Computed values

Q: What does r2SCAN give for N3 Pa1 Yb2 (C2/m) (remark: the magnetic order is undecided)?
A: The net spin moment is 0.03 μB per atom.

Q: What does r2SCAN give for Au1 O3 V1 (Pnma)?
A: The formation energy is -1.66 eV atom⁻¹.

Q: What does r2SCAN give for rock-salt CaS (Fm-3m)?
A: The crystallographic density Dx is 2.59 g/cm3, the E_hull (compound itself excluded from the hull) is -399 meV per atom and the cohesive energy is 4.98 eV atom⁻¹.
As measured, it has a density of 2.58 g/cm³ (oldhamite, specific gravity) and a cohesive energy of 925 kJ/mol (heats of formation).

Q: What does r2SCAN give for Ca3 S6 Y2 (C2/m)?
A: The crystallographic density Dx is 3.03 g/cm3, the E_hull (compound itself excluded from the hull) is 15 meV per atom and the cohesive energy is 5.35 eV atom⁻¹.

Task: estimate the r²SCAN+rVV10 result for Bi1 Pt2 Sb1 (Pbcm).
Answer: B0 134 GPa

Q: What does r2SCAN give for Y3Zr2Pt3 (P63/mcm) (remark: the magnetic order is undecided)?
A: The maximum local magnetic moment is 0.07 μ_B, the magnetisation μ0M is 0.07 T, the unsigned degree of spin polarisation at EF is 5 % and the E(lowest non-FM order) − E(FM) is 1 meV per magnetic atom.

Task: estimate the r²SCAN+U result for dysprosium ferrite orthoferrite.
Answer: V/N 11.2 Å3/atom
In the lab, it shows a volume of 11.31 Å³/atom (293 K, diffraction).

Task: estimate the r2SCAN result for Si4 Y3 Zn4 (Immm).
Answer: net spin moment 0.00 μB per atom

Q: What does r2SCAN give for Co6 Cs1 Ge8 (P6/mmm)?
A: The V/N is 18.3 Å3/atom.

Q: What does r²SCAN+rVV10 give for the (001) CoSb2-type iridium dinitride surface?
A: The semilocal electron affinity χ = E_vac − EC is 4.55 eV and the depth of the valence band maximum below the vacuum level in semilocal DFT is 5.08 eV.

Q: What does r2SCAN give for the (21-31) surface of C40 NbSi2 (P6222)?
A: The specific surface energy is 2.18 J m⁻².

Task: estimate the r2SCAN result for tungsten(V) oxide (W₂O₅) (C2/c).
Answer: net spin moment 0.00 μB per atom

Q: What does r2SCAN give for Ga1 Mn1 Pd1 Rh1 (I4̄m2)?
A: The formation energy is -0.65 eV atom⁻¹.

Q: What does HSEsol give for F1 Ir1 O15 Pt7 (R3)?
A: The computed E_gap is 0.00 eV.

Task: estimate the r2SCAN result for Mn3Fe2 (R-3m) (remark: the magnetic order is undecided).
Answer: net spin moment 0.00 μB per atom

Task: estimate the r2SCAN result for the (0001) Br18 Hg8 Mg9 surface (P3̄1m).
Answer: ionization potential (IP) 4.42 eV

Task: estimate the r2SCAN result for Cs4 Mg1 O8 Rb2 Te1 V2 (P3̄m1).
Answer: formation energy -2.30 eV atom⁻¹

Q: What does r2SCAN give for C1 Ta1 Ti1 (I4₁md)?
A: The computed E_gap is 0.00 eV.

Task: estimate the r2SCAN result for the (100) Be1 Mg2 Se4 Zn1 surface (I4̄).
Answer: specific surface energy 0.87 J m⁻²

Task: estimate the r2SCAN result for TiTa2CN2 (P63/mmc).
Answer: V/N 10.5 Å3/atom

Q: What does r2SCAN give for Fe4 Lu3 Si8 Tb1 (Pmm2)?
A: The V/N is 16.2 Å3/atom.

Q: What does r2SCAN give for S31 Zn32 (P4̄3m)?
A: The V/N is 19.5 Å3/atom.

Q: What does HSE06 give for lutetium scandium oxide (LuScO₃) (P1̄)?
A: The computed E_gap is 6.16 eV.

Task: estimate the r2SCAN result for the (100) In1 Nd1 Ni4 surface (F4̄3m) (no spin).
Answer: specific surface energy 1.51 J m⁻²